Calculated properties

| compound | space group | case | theory | remark | result | measured |
|---|---|---|---|---|---|---|
| SrYAgSe3 | Cmcm, #63 | - | DFT-PBEsol | - | cell volume per atom 25 Å³/atom | - |
| Sn2CdS3 | Cmmm | Cmmm order | OFR2 | doubtful: it includes the strain energy of another functional's geometry | relative energy E_rel (reference: I4/mmm ordering) 7.631 meV atom⁻¹ | - |
| Na2SiAsP | Ima2, #46 | - | DFT-HSE06 | - | theoretical smallest direct gap 1.864 eV; hole effective mass mh* harmonically averaged over directions 1.089 m0 | - |
| Sc2TiZnN | P4/mmm, #123 | - | DFT-r2SCAN | - | formation energy per atom -1.1 eV atom⁻¹ | - |
| C18H4I4N4S4 | P-1 | at 6 GPa | r2SCAN+rVV10 | - | theoretical smallest direct gap 1.196 eV | - |
| MoN | P63/mmc, #194 | - | SevenNet-0 (machine-learned potential) | - | Hill shear modulus 118.5 GPa; Young's modulus E in the Hill approximation 319.0 GPa; C11 456.4 GPa; C12 285.5 GPa; C13 223.8 GPa; C33 769.8 GPa | MoN (P63mc): shear modulus = 190 GPa (ultrasonic sound velocities) |
| Nb2HfO6 | C2/c, #15 | - | PBEsol+DMFT | - | max. long-lived d moment (PM state) 0.090 Bohr magnetons; instantaneous d-shell moment (maximum over sites) 1.419 Bohr magnetons | - |
| CsSn2Br5 | I4/mcm, #140 | uniaxial [110] strain of +3% | PBE0-1/3 | - | theoretical smallest direct gap 4.515 eV | unstrained CsSn2Br5 (I4/mcm): optical gap = 3.3 eV (powder, diffuse reflectance) |
| CaTeSe2 | P4mm, #99 | - | DFT-PBEsol | - | formation energy per atom -0.8 eV atom⁻¹ | - |
| Hf2ZrGeO8 | I-42m, #121 | - | DFT-PBEsol | without LO-TO splitting | highest Γ-point phonon frequency 739 cm^-1 | - |
| ZrNbSnS6 | P-31c, #163 | - | DFT (LDA) | - | N(E) within ~0.4 eV of EF 0.258 states/eV per atom | - |
| KIBr2 | P63/mmc, #194 | - | mTASK | doubtful | hole effective mass mh* harmonically averaged over directions 2.353 m0 | - |
| V2Mo5 | C2/m, #12 | - | DFT-HSE06 | - | theoretical electronic band gap 0.0 eV | - |
| Ba2Ag3Se2P2 | I4/mmm | - | PET-MAD-S 1.6 (machine-learned potential) | - | C11 105.3 GPa; C12 23.68 GPa; C13 26.08 GPa; C33 46.78 GPa; C44 19.49 GPa | - |
| AgCu7 | P2/m, #10 | - | PET-OMat-S (machine-learned potential) | without LO-TO splitting | highest Γ-point phonon frequency 253 cm^-1 | - |
| Ta5Ag3 | C2/m, #12 | biaxially strained by +1.6% in the (010) plane, cell otherwise fixed | DFT-r2SCAN | - | theoretical electronic band gap 0.0 eV | - |
| La2CoAg | P4/mmm | - | PET-OMat-S (machine-learned potential) | without LO-TO splitting | highest Γ-point phonon frequency 130 cm^-1 | - |
| Ni8CuAu3 | P-6m2, #187 | - | DFT-r2SCAN | - | net magnetization 0.4 μB per atom | - |
| LaPtGaN | P4/nmm | +1.2% uniaxial strain along [100] | optB88-vdW | - | N(E) within ~0.2 eV of EF 0.328 states/eV per atom | - |
| Hf2ScN | P63/mmc | - | DFT-r2SCAN | - | N(E) within ~0.2 eV of EF 0.816 states/eV per atom | - |
| WC | I41/amd, #141 | - | MACE-MPA-0 (machine-learned potential) | - | formation energy per atom 0.3 eV atom⁻¹ | WC (P-6m2): formation enthalpy = -38.09 kJ/mol (298 K) |
| Ca2ScAg4Ge3 | P-4m2, #115 | - | DFT-PBEsol | - | frequency of the lowest Γ-point optical mode (negative values denote imaginary frequencies) 51.48 cm^-1 | - |
| Li2Cu2CrTe4 | C2/m, #12 | - | DFT-HSE06 | - | net magnetization 0.3 μB per atom | - |
| BiGaO2S | P4mm | - | DFT-PBEsol | - | Debye temperature derived from elastic moduli 330.8 K | - |